First-principles data

Calculations on MgHg5S3Se3 (Pm) with MACE-MPA-0 (machine-learned potential) yield an E_f of -0.35 eV/atom.

Calculations on BaAl2HfO6 (I-42m) with DFT (r2SCAN) yield a directionally averaged hole effective mass (harmonic mean) of 1.023 m_0.

Calculations on RuPtAg2Al8 (C2) (on the lattice of RuPtCu2Al8) with DFT (PBEsol) yield a density of states N(E) averaged over approximately E_F ± 0.4 eV of 0.425 states/eV per atom.

With PBE+U, we obtain for Ba3Fe2TeO9 (P63mc) a length of lattice vector a of 5.829 Å and a cell length c of 14.40 Å.

Calculations on MgCd2Zn3O6 (P3m1) with MACE-MPA-0 (machine-learned potential) yield a cell volume per atom of 13.8 A^3/atom.

When SiC (F-43m) is measured, the hole mass is 0.45 m_e (3C). With GLLB-SC, we obtain for 3C-SiC (F-43m) a directionally averaged hole effective mass (harmonic mean) of 0.482 m_0.

Calculations on YGaN2 (P-4m2) with DFT (PBEsol) yield a theoretical minimum direct energy gap of 1.614 eV.

Calculations on Sc2HfO5 (Cmc2_1) with DFT (r2SCAN) yield a theoretical band-gap energy of 5.26 eV.

With HSE06@PBE, we obtain for GeSi5 (Imm2) (+3% uniaxial strain along [001], other dimensions held) a theoretical minimum direct energy gap of 1.740 eV.

Calculations on delta-tungsten carbide with WC+SOC yield a density of states N(E) averaged over approximately E_F ± 0.2 eV of 0.157 states/eV per atom and a mean Fermi velocity ⟨v_F⟩ of 4.821 10⁵ m/s.

With AM05, we obtain for TiVO4 (Pmn2_1) (remark: doubtful: it includes the strain energy of another functional's geometry) a ΔE relative to P21/c of 5.91 meV atom⁻¹.

With rigid-ion Morse (force field), we obtain for zinc metastannate (R32) a lowest Γ-point phonon frequency excluding acoustic modes (imaginary reported as negative) of 113.9 cm-1.

With DFT (PBE), we obtain for Ta3Ru5B2 (P4/mbm) (-2.4% uniaxial strain along [110]) (remark: doubtful: the k-mesh, or the interpolation on it, may be too coarse) a cell length c of 3.024 Å, a ρ of 13.38 g/cm^3, a mean NN distance of 2.328 Å, a minimum first-shell coordination distance d_min of B of 2.176 Å, a largest B–ligand distance in the first coordination shell of 2.218 Å and a mean ε_trans of 0.649 %.

Calculations on Ta4Ge3C (Pm) with DFT (PBE) yield a theoretical band-gap energy of 0.00 eV.

Calculations on AgCu2Sn (Amm2) (-1.5% biaxial strain in the (100) plane) with optB88-vdW yield a cell volume per atom of 16.1 A^3/atom.

Calculations on Mn2Fe4CdGe (R-3m) with MACE-MPA-0 (machine-learned potential) yield an E_f of 0.17 eV/atom.

With DFT (LDA), we obtain for ZrMo2ReS8 (P3m1) (remark: doubtful: it includes the strain energy of another functional's geometry) an E_f of -1.08 eV/atom.

With DFT (PBE), we obtain for HfZrSnGeO8 (I-4) an average electron effective mass of 0.57 m_0.

With MACE-MPA-0+D3(BJ) (machine-learned potential), we obtain for a freestanding sheet of HgZnCl4 (+0.75% uniaxial strain in its plane, at right angles to a shortest lattice vector) a strain energy of 0.117 meV atom⁻¹ and a 2D uniaxial stress σ (positive in tension) of 0.118 N/m.

With PET-OMat-S (machine-learned potential), we obtain for Sc2GaAlN4 (P3m1) (at 3 GPa) a lowest Γ-point phonon frequency excluding acoustic modes (imaginary reported as negative) of 98.53 cm-1.

Measurements on unstrained GaAs (cubic, F-43m) find a band gap of 1.42 eV (direct). With HSE06@PBE, we obtain for WZ gallium arsenide (+4.5% shear strain between [11-20] and [1-100]) a theoretical band-gap energy of 1.04 eV.

With DFT (LDA), we obtain for TaMoS4 (P-6m2) an E_f of -1.25 eV/atom.

In the lab, GeO2 (P42/mnm) shows a volume of 9.20 Å³/atom (diffraction). Calculations on beta-quartz germania with SevenNet-0 (machine-learned potential) yield a cell volume per atom of 16.8 A^3/atom.

With WC, we obtain for InAlPSb (P-4m2) (-3% uniaxial strain along [100]) a theoretical band-gap energy of 0.00 eV.